First-principles data

r2SCAN meta-GGA run on GaRuO₄ (P-42₁m, tetragonal) finished: net magnetic moment μ = 0.00 Bohr magnetons per atom
r2SCAN meta-GGA run on In₄Os₃TcO₁₄ (R-3m, rhombohedral) finished: E_f = -1.45 eV per atom
r²SCAN+rVV10 run on Co2PdTa4Se12 (C2/m), (40-3) surface, no spin finished: surface energy per unit area = 0.27 J/m²
r2SCAN meta-GGA run on NbGe₆ (Cmcm, orthorhombic) finished: E_f = 0.06 eV per atom
r²SCAN+U run on V₄O₇ (P-1, triclinic) finished: E_f = -2.51 eV per atom; vs experiment: formation enthalpy -635 kcal/mol (298 K)
r2SCAN meta-GGA run on NiCuSi₂ (I-4m2, tetragonal) finished: cell volume per atom = 12.6 A^3/atom
r2SCAN meta-GGA run on Cs₇Sc₄VS₁₂ (0001) (P3m1, trigonal) (remark: may be polar) finished: surface energy per unit area = 0.47 J/m²
HSE06 fit to orders run on NiV2O6 (P21/c), transition: Néel finished: mean-field Néel temperature T_N from HSE06 energy mapping = 16 K, Curie–Weiss temperature ΘCW from a spin-model fit to HSE06 energies of magnetic orders = -7 K, width of the magnon spectrum from mapping HSE06 energies of magnetic orders onto a spin model = 5 meV, magnon velocity from HSE06 energy mapping = 2.3 km s⁻¹; vs experiment: NiV2O6 (P-1): Curie-Weiss temperature 6.8 K (for Ni, from a Curie–Weiss fit, on a polycrystal)
r2SCAN meta-GGA run on W₃Mn₂C (P4₁32, cubic) finished: cell volume per atom = 13.3 A^3/atom
r2SCAN meta-GGA run on Mn₃Pd (P-4m2, tetragonal) finished: shear modulus = 48 GPa, Young's modulus E = 124 GPa
r2SCAN meta-GGA run on Fe2GaGe (P4/mmm) finished: shear modulus = 35 GPa, Young's modulus E = 94 GPa
r2SCAN meta-GGA run on Sr₃BiO₅ (P4/mmm, tetragonal) (remark: the magnetic order is undecided) finished: net magnetic moment μ = 0.00 Bohr magnetons per atom
r2SCAN meta-GGA run on GaGe3N5 (C2/m) finished: E_f = -0.19 eV per atom
r2SCAN meta-GGA run on Cu₂Be₂GeO₅ (Cc, monoclinic) finished: cell volume per atom = 10.2 A^3/atom
r2SCAN meta-GGA run on Mn₄N₃ (C2/c, monoclinic) finished: density = 6.10 g/cm^3, E_compound − E_competing phases = 42 meV atom⁻¹, E_coh per atom = 4.44 eV per atom, N(EF) = 0.47 per eV per atom
r2SCAN meta-GGA run on Nb₃Mo₉Mn₈C₄ (R32, rhombohedral) finished: shear modulus = 104 GPa, Young's modulus E = 265 GPa
r²SCAN+rVV10 run on SrPbSn (P2/m, monoclinic) finished: bulk modulus = 38 GPa
r²SCAN+U run on NiFe2O4 (C2/m) finished: density = 5.29 g/cm^3, E_compound − E_competing phases = 19 meV atom⁻¹; vs experiment: NiFe2O4 (spinel, Fd-3m): density 5.38 g/cm³ (X-ray density)
r²SCAN+U run on YNi₂F₇ (P2₁2₁2₁, orthorhombic) finished: net magnetic moment μ = 0.00 Bohr magnetons per atom
diffusion Monte Carlo on cohesion (with LDA's fixed nodes) run on NaCaSb (P4/nmm) finished: E_coh (DMC) = 2.70 eV per atom
r²SCAN+U run on Mo4O11 (Pc) finished: density = 4.09 g/cm^3
r2SCAN meta-GGA run on RbSc3In3(NO2)F20 (P1) finished: cell volume per atom = 15.4 A^3/atom
r²SCAN+rVV10 run on In₃BiTe (P2₁/m, monoclinic) finished: cell volume per atom = 31.9 A^3/atom
r2SCAN meta-GGA run on Gd₂UO₆ (P-3m1, trigonal) finished: cell volume per atom = 13.2 A^3/atom